Simulation summary

| Compound | Symmetry | Theory | Result | observed |
|---|---|---|---|---|
| ordered Hf0.75Zr0.25 | P6_3/mmc | r2SCAN | wavelength (dip in reflectance) 650 nm; reflectance (dip in reflectance) 55 % | - |
| Bi2 Np1 Rb3 S6 | C2/m | r2SCAN+rVV10 | largest spin moment within a sphere 3.67 μB | - |
| Cu2 Pd7 | C2/m | r2SCAN | mean Bader charge (Pd) -0.08 e; mean Bader charge (Cu) 0.28 e | - |
| C2 Sc9 Sn3 | P-3m1 | r2SCAN | electrons per atom (filled shells, Sc 3d) 1.8; band centre from the Fermi level (filled shells, Sc 3d) -2.04 eV; electrons per atom (filled shells, Sn 5s) 1.4; band centre from the Fermi level (filled shells, Sn 5s) -8.07 eV; electrons per atom (filled shells, Sn 5p) 3.4; band centre from the Fermi level (filled shells, Sn 5p) -2.73 eV | - |
| C14H6CrO6S | P-1 | r2SCAN+rVV10 | distance to the next valence band 0.01 eV | - |
| Ba2 Cu1 Ga3 In4 | P-4m2 | r2SCAN | electrons per atom (filled shells, Ba 5p) 5.9; band centre from the Fermi level (filled shells, Ba 5p) -13.78 eV; electrons per atom (filled shells, Cu 3d) 9.8; band centre from the Fermi level (filled shells, Cu 3d) -2.70 eV; electrons per atom (filled shells, In 5s) 1.1; band centre from the Fermi level (filled shells, In 5s) -5.66 eV | - |
| dicobalt boride (Co2B) | Pnma | r2SCAN | mean Bader charge (Co) 0.18 e; mean Bader charge (B) -0.35 e | - |
| Al2 Pd5 Pt1 | Pbam | r2SCAN | states at the Fermi level per eV per atom of its element (Pd 4d) 0.76; states at the Fermi level per eV per atom of its element (Pt 5d) 0.91; states at the Fermi level per eV per atom of its element (Al 3p) 0.13 | - |
| ordered MgTe0.2Se0.8 | I-4m2 | r2SCAN+rVV10 | mean Bader charge (Mg) 1.64 e; mean Bader charge (Te) -1.60 e; mean Bader charge (Se) -1.65 e | - |
| In1 Ru3 Zr2 | P4/mmm | r2SCAN | field gradient Vzz (Zr) 1.25 ×10²¹ V/m²; field gradient's asymmetry (Zr) 0.00; quadrupole coupling size (Zr) 5.33 MHz; highest NQR line (Zr) 1.60 MHz; field gradient Vzz (In) -5.46 ×10²¹ V/m²; field gradient's asymmetry (In) 0.00 | - |
| Fe3 Ir1 Pt2 | P4/mmm | r2SCAN | states at Fermi level with spin-orbit coupling 0.54 per eV per atom; cohesive energy with spin-orbit coupling 5.36 eV/atom | - |
| Eu3O4Br | Cmcm | r2SCAN | formation energy -2.96 eV/atom | formation enthalpy -2500 kJ/mol (give or take 0.028, at 298 K, from vapour pressures by Knudsen effusion) |
| Ga1 In1 S4 Zn1 | I-4 | r2SCAN | field gradient Vzz (S) -9.70 ×10²¹ V/m²; field gradient's asymmetry (S) 0.39; quadrupole coupling size (S) 16.3 MHz; highest NQR line (S) 8.34 MHz | - |
| Au2 O1 Sc4 | I4/mmm | r2SCAN | reflectance (450 nm) 49 %; reflectance (550 nm) 48 %; reflectance (633 nm) 42 %; reflectance (650 nm) 43 % | - |
| Al1 F5 Mn1 | C2/c | r2SCAN+U | nearest neighbours (Al–F) 1.77 Å; nearest neighbours (Mn–F) 2.03 Å | - |
| Ba2 In12 Pt7 | P-6 | r2SCAN | electrons per atom (filled shells, Ba 5p) 5.9; band centre from the Fermi level (filled shells, Ba 5p) -13.59 eV; electrons per atom (filled shells, Pt 5d) 9.1; band centre from the Fermi level (filled shells, Pt 5d) -3.32 eV; electrons per atom (filled shells, In 5s) 1.1; band centre from the Fermi level (filled shells, In 5s) -5.83 eV | - |
| Al2 Pd2 Rh1 | Cmmm | r2SCAN | mean Bader basin volume (Rh) 21.2 Å³; mean Bader basin volume (Pd) 20.2 Å³; mean Bader basin volume (Al) 5.1 Å³ | - |
| Ba2Mg2As3 | C2/m | r2SCAN+rVV10 | mean electron effective mass 0.60 m_e | - |
| Ca1 O5 Pd1 V1 | P-1 | r2SCAN shifted to the HSE06 gap | refractive index at long wavelengths 3.07; electronic permittivity 9.44; refractive index at 589 nm 2.21; birefringence at long wavelengths 1.811; birefringence at 589 nm 0.697; onset of direct absorption at 1 per μm 1.08 eV | - |
| Sr2Zn4GaAl3 | P-4m2 | r2SCAN | permittivity at 633 nm (ε1) -3.4; permittivity at 633 nm (ε2) 21 | - |
| Ba1 Ca2 Ge4 | Immm | r2SCAN | interband ε2 (3 eV) 12; interband ε2 (5 eV) 7.3 | - |
| Au1 F6 Pt1 | C2/c | r2SCAN | magnetisation 0.097 T | - |
| Ag2 Ba2 Ca1 S4 | C2/m | r2SCAN+rVV10 | mean electron effective mass 0.38 m_e | - |
| Ba2 Hf3 Se8 | C2/m | r2SCAN+rVV10 | distance to the next valence band 0.00 eV | - |